DFT results

r2SCAN+rVV10 run on TiZrTaSe6 (No. 156), under biaxial strain of -0.75% in the (0001) plane (remark: without LO-TO splitting) finished: highest optical phonon frequency at Γ = 309 cm^-1
rev-vdW-DF2 run on zinc-blende GaSb (F-43m), +2.4% shear strain between [001] and [110] (remark: without LO-TO splitting) finished: highest optical phonon frequency at Γ = 214 cm^-1; vs expt.: GaSb (F-43m): highest zone-centre phonon = 226 cm⁻¹ (by Raman scattering, on a bulk sample)
PET-OMAD-S (machine-learned potential) run on Cd2SnSiN4 (No. 82) (remark: without LO-TO splitting) finished: highest optical phonon frequency at Γ = 779 cm^-1
HSEsol run on FePt2Ni (No. 123) (remark: without LO-TO splitting) finished: highest optical phonon frequency at Γ = 247 cm^-1
r2SCAN+D3(BJ) run on HfPt3S8 (No. 164), lattice parameters set to TiPt3S8 values (remark: without LO-TO splitting) finished: highest optical phonon frequency at Γ = 353 cm^-1
PBEsol run on V4InC2Sb (No. 187) (remark: without LO-TO splitting) finished: highest optical phonon frequency at Γ = 689 cm^-1
PBEsol run on InNiVBr6 (No. 149) (remark: not the ground state; without LO-TO splitting) finished: highest optical phonon frequency at Γ = 242 cm^-1
PET-OMat-S (machine-learned potential) run on MgZrIrCo (No. 216) (remark: without LO-TO splitting) finished: highest optical phonon frequency at Γ = 302 cm^-1
PET-OMat-S+D3(BJ) (machine-learned potential) run on SrAl2Se4 (No. 97) (remark: without LO-TO splitting) finished: highest optical phonon frequency at Γ = 418 cm^-1
HSE06 run on Ag2CdGeS4 (I-42m), +1% uniaxial strain along [100] (remark: without LO-TO splitting) finished: highest optical phonon frequency at Γ = 379 cm^-1
HSE06 run on TiVInC (P63mc) (remark: without LO-TO splitting) finished: highest optical phonon frequency at Γ = 675 cm^-1
rVV10 run on YGeTe3 (No. 162), lattice parameters set to ScGeTe3 values (remark: without LO-TO splitting) finished: highest optical phonon frequency at Γ = 272 cm^-1
LDA run on La2NiP2 (No. 139) (remark: without LO-TO splitting) finished: highest optical phonon frequency at Γ = 447 cm^-1
PBEsol run on SnTiO3 (No. 11) (remark: without LO-TO splitting) finished: highest optical phonon frequency at Γ = 770 cm^-1; vs expt.: SnTiO3 (R-3): highest zone-centre phonon = 706 cm⁻¹ (powder, 300 K, Raman)
r2SCAN run on CuFeSb (No. 129) (remark: without LO-TO splitting) finished: highest optical phonon frequency at Γ = 244 cm^-1
HSE06 run on GaVO4 (No. 216), lattice parameters set to AlVO4 values (remark: without LO-TO splitting) finished: highest optical phonon frequency at Γ = 1161 cm^-1
GFN1-xTB (tight binding) run on BGaAl3As5 (Imm2) (remark: without LO-TO splitting) finished: highest optical phonon frequency at Γ = 534 cm^-1
HSE06 run on Hf2MoIn (No. 123) (remark: without LO-TO splitting) finished: highest optical phonon frequency at Γ = 205 cm^-1
GFN1-xTB (tight binding) run on ZrMoS4 (Pmmn), +1.2% uniaxial strain along [100] (remark: doubtful: it relaxed to a cell whose proportions differ from the given one's by over 8%; without LO-TO splitting) finished: highest optical phonon frequency at Γ = 337 cm^-1
PET-OMat-S (machine-learned potential) run on Na2ZnSnSTe3 (No. 8) (remark: without LO-TO splitting) finished: highest optical phonon frequency at Γ = 284 cm^-1
PET-OMat-S (machine-learned potential) run on NiAuAl2 (R3m) (remark: without LO-TO splitting) finished: highest optical phonon frequency at Γ = 361 cm^-1
LDA run on CdGaAsSe (No. 160), lattice parameters set to CdInAsSe values (remark: without LO-TO splitting) finished: highest optical phonon frequency at Γ = 214 cm^-1
HSE06 run on MnFe2Pt3 (No. 123) (remark: not the ground state; doubtful: the result may have an error that comes from the set-up or the analysis; without LO-TO splitting) finished: highest optical phonon frequency at Γ = 196 cm^-1
r2SCAN run on Al2B3N5 (No. 44), at a pressure of 6 GPa (remark: without LO-TO splitting) finished: highest optical phonon frequency at Γ = 1084 cm^-1
r2SCAN run on B2 RhAl (No. 221), uniaxial ε_[110] = +2%, ε⊥ = 0 (remark: without LO-TO splitting) finished: highest optical phonon frequency at Γ = 291 cm^-1
r2SCAN run on SrRh2As2 (I4/mmm), +3.6% uniaxial strain along [001] (remark: without LO-TO splitting) finished: highest optical phonon frequency at Γ = 251 cm^-1
PBEsol run on TiPtSi (No. 186) (remark: without LO-TO splitting) finished: highest optical phonon frequency at Γ = 346 cm^-1
HSE06 run on Pb2Sb2O7 (No. 74) (remark: without LO-TO splitting) finished: highest optical phonon frequency at Γ = 777 cm^-1
PBEsol run on Ge5C (P3m1) (remark: without LO-TO splitting) finished: highest optical phonon frequency at Γ = 621 cm^-1
HSE06+D3 run on LaHTeSe (Pm) (remark: without LO-TO splitting) finished: highest optical phonon frequency at Γ = 2378 cm^-1
PET-OMat-S (machine-learned potential) run on Ba2IrNiO6 (No. 225), under biaxial strain of +3% in the (001) plane (remark: without LO-TO splitting) finished: highest optical phonon frequency at Γ = 690 cm^-1
PET-OMat-S (machine-learned potential) run on Ga2AlAsSb2 (P3m1), +0.75% uniaxial strain along [0001] (remark: without LO-TO splitting) finished: highest optical phonon frequency at Γ = 313 cm^-1